Calculated properties

PtNiGe2 [Pmc21], uniaxial strain ∥ [100]: -1%; PBE; DOS within ~0.2 eV of E_F 0.286 states/eV per atom; energy relative to the unstrained structure 0.706 meV atom⁻¹; tension-positive uniaxial stress -1.247 GPa
TaWMoS6 [P3m1], +1.5% biaxial strain in (0001), no Poisson relaxation; vdW-DF-cx; DOS within ~0.2 eV of E_F 0.274 states/eV per atom
MgCd3ZnTe5 [Cm], (001)-plane biaxial strain: -2%; PBEsol; CBM effective mass 0.09 m₀
CoFe3 [P4/mmm], +1.5% biaxial strain in the (001) plane, other dimensions held; PBEsol; total magnetic moment per atom 2.31 μ_B/atom [expt.: unstrained Fe0.75Co0.25 (alloy, Im-3m): saturation moment per atom 2.45 μB (magnetization)]
IrCuAl2 [P63mc], uniaxial strain ∥ [1-100]: +2.4%; SevenNet-0 (machine-learned potential); energy relative to the unstrained structure 2.388 meV atom⁻¹; tension-positive uniaxial stress 2.164 GPa
K2ClBr [R-3m], +1.5% uniaxial strain along [11-20]; PBE; calculated lowest direct bandgap 4.478 eV
WNb3 [P4/mmm], +1.6% biaxial strain in the (100) plane, other dimensions held; PBEsol (remark: without LO-TO splitting); highest-frequency Γ mode without LO–TO splitting 230 cm^-1
RbCuTiN2 [P-4m2]; PBEsol; a-axis lattice constant 3.568 Å; cell parameter along the c axis 6.431 Å; crystallographic density D_x 4.561 g/cc; mean NN distance 2.189 Å; smallest first-neighbour distance of titanium 2.011 Å; longest center-to-vertex distance in the Ti coordination polyhedron 2.011 Å
Ga5PAs4 [R3m], +1.5% biaxial strain in the (0001) plane, other dimensions held; HSE03; calculated VBM–CBM gap 1.13 eV [expt.: GaP0.2As0.8 (alloy, F-43m): band gap 1.67 eV (polycrystal, 1e+17 carriers per cm³, 300 K, direct, electroreflectance)]
AsI3 [R-3], +1% uniaxial strain along [1-100]; rev-vdW-DF2 (remark: doubtful); CBM effective mass 0.47 m₀
AgIn2 [R-3m]; AM05; ρ_0λ within the basal plane 7.035 10⁻¹⁶ Ω m²; ρ_0 × λ (∥ c) 8.354 10⁻¹⁶ Ω m²
HfSn3O8 [Pmmm], at 4.5 GPa; r2SCAN; directionally averaged hole effective mass (harmonic mean) 0.946 m₀
tungsten triselenide (WSe3) [P6/mmm]; PBE; elastic stiffness coefficient c33 148.2 GPa; elastic stiffness coefficient c44 13.34 GPa
VW4Si10 [I4/mmm], at 8 GPa; PBE; a-axis lattice constant 3.170 Å; cell parameter along the c axis 38.89 Å; crystallographic density D_x 9.072 g/cc; mean NN distance 2.555 Å; smallest first-neighbour distance of tungsten 2.580 Å; longest center-to-vertex distance in the W coordination polyhedron 2.638 Å
Sb2S3, sheet, +4.8% uniaxial strain along a shortest lattice vector; PBEsol; mean NN distance 2.680 Å; vertical distance between the top and bottom atoms 6.353 Å; smallest first-neighbour distance of sulfur 2.629 Å; longest center-to-vertex distance in the S coordination polyhedron 2.883 Å; in-plane transverse strain -1.401 %
RuCo [Pm], +0.75% biaxial strain in the (001) plane; PBEsol; volume per atom 12.0 A^3/atom
titanium (Ti) [P6/mmm]; PBEsol; crystallographic density D_x 4.850 g/cc; mean NN distance 2.666 Å; a-axis lattice constant 4.506 Å; cell parameter along the c axis 2.796 Å; minimum pair distance r_min around Ti sites 2.602 Å [expt.: a = 4.625, c = 2.813 Å (ω); Ti (P63/mmc): density 4540 kg/m³ (at STP)]
Y4AsO4Cl [P2/m], uniaxial strain ∥ [010]: -1%; r2SCAN (remark: doubtful); directionally averaged hole effective mass (harmonic mean) 0.682 m₀
InGaSbAs [R3m]; PBEsol; crystallographic density D_x 5.541 g/cc; mean NN distance 2.608 Å; a-axis lattice constant 4.306 Å; cell parameter along the c axis 21.34 Å; Sb-site bond length averaged over the 4 nearest neighbours 2.716 Å
Pd2Ge [P63/mmc]; PBE (remark: doubtful: the k-mesh, or the interpolation on it, may be too coarse); DOS within ~0.2 eV of E_F 0.574 states/eV per atom
ordered In0.5Ga0.5N [P3m1], 6 GPa; GFN1-xTB (tight binding) (remark: without LO-TO splitting); highest-frequency Γ mode without LO–TO splitting 510 cm^-1
Ge3SSeTe [P3m1]; SevenNet-l3i5 (machine-learned potential) (remark: doubtful: it relaxed to a cell whose proportions differ from the given one's by over 8%; without LO-TO splitting); highest-frequency Γ mode without LO–TO splitting 240 cm^-1
SiO2 [P6222], +2.4% biaxial strain in the (0001) plane; non-SCC DFTB (tight binding); volume per atom 13.2 A^3/atom [expt.: unstrained SiO2 (P6222): volume 13.23 Å³/atom (diffraction)]
Hf2Ti2CN3 [Pmm2], +1.8% shear strain between [010] and [001]; MACE-MPA-0 (machine-learned potential); energy relative to the unstrained structure 1.567 meV atom⁻¹; τ 2.577 GPa
YLuO3 [P3m1], (0001)-plane biaxial strain: -3%; PBEsol; directionally averaged hole effective mass (harmonic mean) 0.873 m₀
Pb2HfTiO6 [P4mm]; r2SCAN+rVV10 (remark: doubtful); CBM effective mass 1.06 m₀
cubic K2TeCl6 [Fm-3m], at 4 GPa; PBEsol; a-axis lattice constant 9.559 Å; crystallographic density D_x 3.183 g/cc; mean NN distance 2.692 Å; smallest first-neighbour distance of tellurium 2.495 Å; longest center-to-vertex distance in the Te coordination polyhedron 2.495 Å; relative volume variation -14.70 % [expt.: K2TeCl6 (K2PtCl6 type (J1_1), Fm-3m) at ambient pressure: a = 10.16 Å; K2TeCl6 (phase not stated) at ambient pressure: density 2.645 g/cm³]
Y2CuS4 [I4/mmm]; SevenNet-0 (machine-learned potential); elastic stiffness coefficient c11 170.7 GPa; elastic stiffness coefficient c12 50.01 GPa; elastic stiffness coefficient c13 62.07 GPa; elastic stiffness coefficient c33 168.7 GPa; elastic stiffness coefficient c44 -246.1 GPa
PbAs2S4 [Pnma]; PBE; a-axis lattice constant 9.492 Å; b 3.757 Å; cell parameter along the c axis 18.57 Å; crystallographic density D_x 4.866 g/cc; mean NN distance 2.421 Å; smallest first-neighbour distance of arsenic 2.277 Å [expt.: a = 7.89, b = 4.19, c = 19.62 Å (diffraction, on the paper's own axes); PbAs2S4 (sartorite, P21/c): density 5.05 g/cm³]
TiHfCN [P4/mmm]; PET-OMAD-S (machine-learned potential); B_0 246 GPa
GaAlNP [P3m1]; PBE; lowest q = 0 optical phonon frequency ν_opt (minus sign if imaginary) 133.1 cm^-1
Bi2Te2Se, 2D sheet, both in-plane lattice constants changed by +1%; PBEsol; mean NN distance 3.046 Å; vertical distance between the top and bottom atoms 7.128 Å; smallest first-neighbour distance of bismuth 3.037 Å; longest center-to-vertex distance in the Bi coordination polyhedron 3.080 Å